Simulation summary

| crystal | symmetry | case | lab value | theory | remark | result |
|---|---|---|---|---|---|---|
| Mg2GeSiN4 | Pc, monoclinic | - | - | DFT-PBEsol | - | calculated widest gap near the Fermi level 3.174 eV; calculated gap between filled and empty levels 3.174 eV |
| diamond cubic elemental silicon | Fd-3m, cubic | Va_{Si}⁰, simulation box of 32 atoms | undoped Si (Fd-3m): band gap = 1.11 eV (indirect) | DFT-HSE06 | - | calculated widest gap near the Fermi level 0.281 eV; calculated gap between filled and empty levels 0.000 eV |
| AgZn2InSe4 | P1 | - | - | HSE03 | - | calculated widest gap near the Fermi level 0.677 eV; calculated gap between filled and empty levels 0.677 eV |
| KCrS2 (potassium chromium disulfide) | R-3m, rhombohedral | Sr_{K}, 25% Sr substitution | - | DFT (LDA) | doubtful: the moment doesn't fit the electron count, so bands are partly filled on this k-mesh | calculated widest gap near the Fermi level 0.595 eV; calculated gap between filled and empty levels 0.000 eV |
| WMoO6 | P4mm, tetragonal | Va_{O}⁰ (next to 1 W), simulation box of 32 atoms | - | PBEsol0 | doubtful: the moment doesn't fit the electron count, so bands are partly filled on this k-mesh | calculated widest gap near the Fermi level 0.879 eV; calculated gap between filled and empty levels 0.000 eV; net spin moment of the cell 1.5 μB; largest spin moment on one atom 0.109 μB |
| HfSSe | P3m1, trigonal | S_{i}⁰, simulation box of 27 atoms | - | PBE0@PBE | - | calculated widest gap near the Fermi level 1.995 eV; calculated gap between filled and empty levels 1.995 eV |
| K4ZnP2 | R-3m, rhombohedral | +1% biaxial strain in the (0001) plane | - | PBE0 | - | calculated widest gap near the Fermi level 2.450 eV; calculated gap between filled and empty levels 2.450 eV |
| Ba2TiZrO6 | Fm-3m, cubic | Bi_{Zr}, site fraction 1/4 | undoped Ba2TiZrO6 (alloy, Pm-3m): band gap = 3.3 eV (diffuse reflectance) | PW91 | doubtful | calculated widest gap near the Fermi level 0.589 eV |